## TlGaSb2O8 [Cmmm, orthorhombic]
DFT-HSE06 results
calculated smallest direct gap: 2.13 eV
calculated band-gap energy (incl. SOC): 2.10 eV
calculated min. direct gap (incl. SOC): 2.15 eV

## Ca2Cu2SbAs [P-6m2, hexagonal]
DFT-HSE06 results
calculated smallest direct gap: 0.60 eV
calculated band-gap energy (incl. SOC): 0.17 eV
calculated min. direct gap (incl. SOC): 0.45 eV

## Cs2Pb(NO3)2Cl2 [I41/amd, tetragonal]
DFT-HSE06 results
calculated smallest direct gap: 3.84 eV
calculated band-gap energy (incl. SOC): 3.00 eV
calculated min. direct gap (incl. SOC): 3.00 eV

## FrRb3Au4 [R-3m, rhombohedral]
DFT-HSE06 results
calculated smallest direct gap: 1.86 eV
calculated band-gap energy (incl. SOC): 0.52 eV
calculated min. direct gap (incl. SOC): 1.44 eV

## Cu3O2(BO3) [P21/c, monoclinic]
DFT-HSE06 results
calculated smallest direct gap: 1.14 eV

## HoBi(AsO4)2 [I-4m2, tetragonal]
DFT-HSE06 results
remark: 4f levels left out
calculated smallest direct gap: 4.71 eV

## BiSbTe2S [R3m, rhombohedral]
DFT-HSE06 results
calculated smallest direct gap: 0.64 eV
calculated band-gap energy (incl. SOC): 0.00 eV

## AgCoF4 [Cmmm, orthorhombic]
DFT-HSE06 results
calculated smallest direct gap: 2.25 eV

## MgNiW2O8 [P1, triclinic]
DFT-HSE06 results
calculated smallest direct gap: 4.72 eV
calculated band-gap energy (incl. SOC): 4.61 eV

## MgCr2O4 [Cmcm, orthorhombic]
DFT-HSE06 results
calculated smallest direct gap: 4.52 eV
measured: MgCr2O4 (Fd-3m): optical gap = 1.95 eV (nanostructure, diffuse reflectance)

## Cr2GeO4F2 [Pnma, orthorhombic]
DFT-HSE06 results
calculated smallest direct gap: 5.12 eV

## Ba2Eu2SbAsO [I4mm]
DFT-HSE06 results
calculated smallest direct gap: 0.21 eV

## KLiZnH4 [P63, hexagonal]
DFT-HSE06 results
calculated smallest direct gap: 5.67 eV
calculated band-gap energy (incl. SOC): 5.56 eV

## C23H18Ag2N12 [P1, triclinic]
DFT-HSE06 results
calculated smallest direct gap: 3.60 eV
calculated band-gap energy (incl. SOC): 3.56 eV

## K2SrCd2Se4 [C2/m, monoclinic]
r2SCAN+rVV10 results
calculated smallest direct gap: 1.63 eV

## C14H8Cl4N2OS [P-1]
DFT-HSE06 results
calculated smallest direct gap: 3.85 eV
calculated band-gap energy (incl. SOC): 3.80 eV

## PrHBrCl [R3m, rhombohedral]
DFT-HSE06 results
remark: 4f levels left out
calculated smallest direct gap: 4.95 eV

## KMnTiCl6 [C2/c, monoclinic]
DFT-HSE06 results
calculated smallest direct gap: 2.72 eV

## SrI2·6H2O [P321, trigonal]
DFT-HSE06 results
calculated smallest direct gap: 4.49 eV
calculated band-gap energy (incl. SOC): 4.37 eV
calculated min. direct gap (incl. SOC): 4.37 eV

## Sr2HgBiP [P21/m, monoclinic]
DFT-HSE06 results
calculated smallest direct gap: 0.20 eV
calculated band-gap energy (incl. SOC): 0.13 eV
calculated min. direct gap (incl. SOC): 0.13 eV

## alpha-YSF [P4/nmm, tetragonal]
DFT-HSE06 results
calculated smallest direct gap: 2.28 eV
calculated band-gap energy (incl. SOC): 2.24 eV

## KLiPuS3 [Cmcm, orthorhombic]
DFT-HSE06 results
calculated smallest direct gap: 1.81 eV

## Sr3CeTh2As6 [C2/m]
DFT-HSE06 results
calculated smallest direct gap: 1.24 eV
calculated band-gap energy (incl. SOC): 0.77 eV
calculated min. direct gap (incl. SOC): 1.10 eV

## K2EuTa2O7 [I4/mmm]
DFT-HSE06 results
calculated smallest direct gap: 0.70 eV